Computed values

We ran PET-OMat-S (machine-learned potential) on Ni7Cu2 (space group P-31m) (at 8 GPa) and found that its volume is 10.5 Å³/atom.
When Co₃FeHf₂ (space group P6₃/mmc) is calculated with LDA (remark: doubtful), the volume is 12.6 Å³/atom.
When Rh₈MoTa (space group Cmmm) is calculated with r²SCAN, the volume is 14.3 Å³/atom.
We ran PBEsol on AlGa₆N₂As₅ (space group Cm) and found that its volume is 18.8 Å³/atom.
We ran PBEsol on CuKRbP (space group P2₁/m) and found that its volume is 26.8 Å³/atom.
When Sr2Ni3O5 (space group Cmmm) is calculated with PBEsol (remark: doubtful), the volume is 12.6 Å³/atom.
When Zn₄CsP₃ (space group R-3m) is calculated with PBEsol, the volume is 20.7 Å³/atom. In the lab, Zn4CsP3 (P4/mmm) shows a volume of 21.56 Å³/atom (200 K, diffraction).
We ran PBEsol on Mg2Sn2STe3 (space group P4mm) and found that its volume is 26.9 Å³/atom.
When AlLaSe₃ (space group R-3c) is calculated with MACE-MPA-0+D3(BJ) (machine-learned potential), the volume is 23.2 Å³/atom.
We ran r²SCAN on ordered Si₂.₅Ge₁.₅C (space group Cm) and found that its volume is 16.5 Å³/atom.
We ran r²SCAN on Ni₂GeS₄ (space group Fd-3m) and found that its volume is 16.7 Å³/atom.
When Al₂BiLaO₆ (space group P4/mmm) is calculated with AM05, the volume is 10.7 Å³/atom.
When Mo₁₃Cu₃ (space group Amm2) is calculated with r²SCAN, the volume is 15.0 Å³/atom.
When GaIn₂La₃ (space group P-3m1) (under biaxial strain of +0.8% in the (11-20) plane) is calculated with r²SCAN, the volume is 29.9 Å³/atom.
We ran HSE06 on Tl₅FeY (space group I4/mmm) and found that its volume is 25.5 Å³/atom.
When Rh₆CrLu (space group P4/mmm) is calculated with HSE06, the volume is 14.2 Å³/atom.
We ran r²SCAN on ordered Sn₀.₅Ge₀.₅ (space group Amm2) (uniaxially strained by -1% along [100]) and found that its volume is 23.1 Å³/atom.
We ran r²SCAN on Ni₃Co₂W₂ (space group Cmmm) and found that its volume is 12.3 Å³/atom.
We ran SevenNet-0 (machine-learned potential) on Cu2ZnZrSe4 (space group I-42m) and found that its volume is 23.9 Å³/atom.
We ran MACE-MPA-0 (machine-learned potential) on MgMnF6 (space group P312) and found that its volume is 12.1 Å³/atom.
When SnGe₄C (space group Cm) (uniaxially strained by -1.5% along [001]) is calculated with PBEsol, the volume is 20.1 Å³/atom.
We ran r²SCAN on CrRu3 (space group Pm-3m) and found that its volume is 13.1 Å³/atom.
When Zn₂Cd₃MgSe₆ (space group P3m1) is calculated with WC, the volume is 25.8 Å³/atom.
When La2FeHgO6 (space group R-3) is calculated with PBEsol (remark: doubtful), the volume is 13.1 Å³/atom.
When Sn₃SiO (space group Cmcm) is calculated with MACE-MPA-0 (machine-learned potential) (remark: doubtful: it relaxed to a cell whose proportions differ from the given one's by over 8%), the volume is 20.5 Å³/atom.
We ran r²SCAN on ordered In₀.₆₂₅Ga₀.₃₇₅As (space group C2/m) and found that its volume is 21.4 Å³/atom.
When WSrBa₂S₆ (space group C2/m) is calculated with r²SCAN, the volume is 26.8 Å³/atom.
When Mg2Pb3Se3S2 (space group Imm2) (-1.5% uniaxial strain along [100]) is calculated with PBEsol, the volume is 24.2 Å³/atom.
When bismuth chloride (BiCl₃) (space group Pmmn) is calculated with rev-vdW-DF2, the volume is 28.3 Å³/atom. When BiCl3 (Pna21) is measured, the volume is 27.58 Å³/atom (diffraction).
We ran PBEsol on Al₃Ir (space group P6₃/mmc) and found that its volume is 15.3 Å³/atom.
When In₂Ca₆O (space group Fm-3m) (under biaxial strain of +1% in the (110) plane) is calculated with r²SCAN+D3(BJ)-ATM, the volume is 27.3 Å³/atom.
When Li3AuCl4 (space group R3m) is calculated with r²SCAN, the volume is 21.3 Å³/atom.